With DFT (r2SCAN), we obtain for a neutral Si-on-C antisite in CSi₇ (P1) (-0.75% biaxial strain in the (001) plane (ordered crystal's axes), 32-atom supercell, C-rich conditions) (remark: doubtful: it includes the strain energy of another functional's geometry) an E_form of -0.8 eV.

Calculations on 2H-MoTe2 (P63/mmc) with rVV10 yield an average volume per atom of 27 Å3/atom. In the lab, MoTe2 (P63/mmc) shows a volume of 24.96 Å³/atom (diffraction).

With optB88-vdW, we obtain for Ta replacing Mo in MoSiC₂ (R3m) (with 25% tantalum) a mean density of states in a window of roughly ±0.4 eV centred on E_F of 0.422 states/eV per atom.

Calculations on a neutral P-on-Al antisite in In2Al2As3P (Fmm2) (40-atom cell, from the pure elements) with DFT-PBE yield an E_form of 2.6 eV.

Calculations on PdAs₂ (C2/c) with hybrid DFT (HSE06) yield a theoretical band gap of 0.8 eV.

Calculations on ordered In₀.₂₅Ga₀.₇₅As₀.₂₅P₀.₂₅Sb₀.₅ (Cm) with SevenNet-0 (machine-learned potential) yield a compression modulus of 45 GPa.

With DFT-PBEsol, we obtain for InSn (C2/m) an enthalpy of formation of 0.0 eV atom⁻¹.

Calculations on TiAl₂N₃(010) surface (Pmmn) (film 8.2 angstroms in thickness) with DFT-PBEsol yield a surface formation energy of 1.6 J m⁻².

Calculations on ordered Hf₀.₅Ti₀.₅N (P4/mmm) with DFT (r2SCAN) yield a lattice constant a of 3.113 Å and a c of 4.391 Å.

Calculations on the (10-10) surface of NiAs-type CrSb (P63/mmc) (10.3 Å film) with WC yield a work function of 4.8 eV.

With DFT (LDA), we obtain for a neutral Ge-on-Ti antisite in TiGeSi (C2/c) (36-atom simulation cell) a mean density of states in a window of roughly ±0.4 eV centred on E_F of 0.424 states/eV per atom.

Calculations on InAs(110) surface (film 8.6 angstroms in thickness) with hybrid DFT (HSE06) yield a theoretical band gap of 1.5 eV. As measured, bulk InAs (F-43m) has a band gap of 0.35 eV (bulk).

Calculations on ordered Ga₀.₄Al₀.₆Sb₀.₈As₀.₂(11-20) surface (R3m) (film 4.3 angstroms in thickness) with PBEsol+D3(BJ) yield an E_vac − E_CBM of 3.6 eV.

Calculations on the (001) surface of Ruddlesden-Popper Ba2PbO4 (I4/mmm) (13.3 Å film) with DFT (LDA) yield a theoretical E_g (direct) of 1.631 eV.

Calculations on BiSb₃Te₆ (Pm) with PET-OMat-S+D3(BJ) (machine-learned potential) yield a compression modulus of 30 GPa. As measured, BiSb3Te6 (alloy, R-3m) has a bulk modulus of 39 GPa (ultrasonic pulse-echo).

With DFT (LDA), we obtain for the (111) surface of Fe3Ge (Pm-3m) (8.4 Å film) a mean density of states in a window of roughly ±0.2 eV centred on E_F of 0.783 states/eV per atom, a spin polarization near the Fermi level of -40.40 % and a largest local spin magnetic moment μ_spin of 2.504 μB.